Compound, Space group, System, Functional, Atomic volume [Å^3/atom], measured
zircon-type LuPO4, I41/amd, at 16 GPa, BEEF-vdW, 11, LuPO4 (I41/amd) at ambient pressure: volume = 11.45 Å³/atom (diffraction)
WAgGa2, "P4/mmm, #123", -, SCAN, 15, -
LiInTe2, P-3m1, -1.5% uniaxial strain along [11-20], r2SCAN+rVV10, 27, -
AgMgVSO3, "P1, #1", -, r2SCANh, 18, -